Computed values

HISS predicts that Cr2CoAl3 in P4/mmm, #123 (remark: not the ground state; doubtful: it relaxed to a cell whose proportions differ from the given one's by over 8%) has a theoretical Eg of 0.00 eV. DFT-r2SCAN gives Zn2Sn2SeTe3 in R3m, #160 a theoretical Eg of 0.00 eV. HSEsol predicts that Ti3Te2 in I4/mmm, #139 (in the Hf3Te2 lattice) has a theoretical Eg of 0.00 eV. PBEsol+DMFT gives VMnGa in I4mm, #107 a theoretical Eg of 0.00 eV. WC predicts that InTe in Fm-3m (+4.5% shear strain between [001] and [110]) has a theoretical Eg of 0.00 eV. Experiment gives unstrained InTe (tetragonal TlSe-type, I4/mcm) a band gap of 0.4 eV (77 K, scanning tunnelling spectroscopy). HISS+SOC predicts that Cs3Rb3Au2Br4 in C2/m, #12 has a theoretical Eg of 3.76 eV. DFT-r2SCAN gives Sc2InAlN4 in R-3m, #166 a theoretical Eg of 1.78 eV. HISS predicts that Ag4Al3 in Immm, #71 has a theoretical Eg of 0.00 eV. DFT-r2SCAN gives ZrNbCB in P4/mmm, #123 a theoretical Eg of 0.00 eV. TPSS gives K3P in P63/mmc (+3.6% biaxial strain in the (0001) plane, other dimensions held) a theoretical Eg of 0.26 eV. DFT-HSE06 gives Li3YP2 in P-3m1, #164 a theoretical Eg of 0.83 eV. DD-PBE0 gives Ag3SnF7 in Cm, #8 (at 8 GPa) a theoretical Eg of 3.73 eV. PBE0 predicts that Rb2CaF4 in I4/mmm has a theoretical Eg of 8.73 eV. N12 gives RhAsTe in Pca21, #29 a theoretical Eg of 0.37 eV. DFT-HSE06 gives Sr2YScPt4Zn2 in C222, #21 a theoretical Eg of 0.00 eV. DFT-PBEsol predicts that SrLu2S2H4 in I4/mmm, #139 (remark: doubtful: the gap is so narrow that the bands may be crossed or inverted) has a theoretical Eg of 0.08 eV.